lanthanum copper gallium antimonide La2CuGaSb [P4/mmm] by PBEsol → atomic volume 26.9 Å³/atom
calcium platinum gold phosphide Ca2PtAuP2 [P-6m2], (001) biaxial strain, ε = +1.5% by HSE06 → atomic volume 20.9 Å³/atom
Fe3Pb intermetallic [P63/mmc] by HSE06 (remark: without LO-TO splitting) → highest Γ-point phonon frequency 250 cm⁻¹
scandium zinc tin oxide Sc2ZnSnO6 [R3], -1% uniaxial strain parallel to [0001] by PBEsol → εs 17.7
CsZn4P2As [P4/mmm] by PBEsol → elastic constant C44 21.59 GPa, Voigt-Reuss-Hill Poisson ratio ν_VRH 0.243, longitudinal wave speed cL in a polycrystal 3.813 km s⁻¹, polycrystalline shear wave velocity 2.223 km s⁻¹, Debye temperature ΘD from the average sound velocity 264.6 K
SrCoO6Br [P312], using the SrCoO6I cell parameters by LDA+U → calculated minimum direct band gap 1.310 eV
vanadium sulfide V2S5 [C2/c] by PBEsol → heat of formation -0.64 eV per atom
TaSb2 [I4/mmm], on the lattice of HfSb2 by HSE06 → calculated E_gap 0.00 eV [lab value: unstrained TaSb2 (C2/m): band gap 0 eV (a metal, no gap)]
barium copper oxide BaCu3O4 [Cmmm] by sX-LDA (remark: doubtful) → calculated E_gap 3.05 eV
BaAsH [P21/m] by PBEsol0+SOC → atomic volume 25.3 Å³/atom
SrIrIn2 intermetallic [Cmcm] by LDA → atomic volume 22.6 Å³/atom
KSr3Zn2 intermetallic [P4mm] by LDA → density of states within about 0.2 eV of the Fermi energy 0.800 states/eV per atom